DFT results

1. tetragonal Ba2ZrSnO6 (P4/mmm): PBE formation energy -2.7 eV/atom
2. RuCu (Cmmm): PET-OMat-S (machine-learned potential) formation energy 0.4 eV/atom
3. SrCoOTe (Cmcm): r²SCAN (remark: doubtful: it includes the strain energy of another functional's geometry) formation energy -1.2 eV/atom
4. orthorhombic LiInSn2O6 (Pmm2): r²SCAN (remark: doubtful: it includes the strain energy of another functional's geometry) formation energy -1.7 eV/atom
5. trigonal Sn2PtSe6 (P-3m1): PBE (remark: doubtful: it includes the strain energy of another functional's geometry) formation energy -0.3 eV/atom
6. trigonal ScYAl2O6 (P-3m1): PBE formation energy -3.2 eV/atom
7. rhombohedral GaBSb2 (R3m): PBE+D3 (remark: doubtful: it includes the strain energy of another functional's geometry) formation energy 0.3 eV/atom
8. willemite-II Si3N4 (I-43d): revPBE (remark: doubtful: it includes the strain energy of another functional's geometry) formation energy -0.7 eV/atom; vs observed: Si3N4 (P63): formation enthalpy -1.226 eV/atom (powder, 298.15 K, fluorine combustion calorimetry)
9. hexagonal TaWAl (P-6m2): PBE formation energy 0.2 eV/atom
10. cubic HfW (Pm-3m): r²SCAN formation energy 0.2 eV/atom
11. tetragonal ordered Ga0.875Al0.125P (P-4m2): PBE+D3 (remark: doubtful: it includes the strain energy of another functional's geometry) formation energy -0.5 eV/atom
12. trigonal Sn3Si3CGe5 (P3m1): PBEsol formation energy 0.3 eV/atom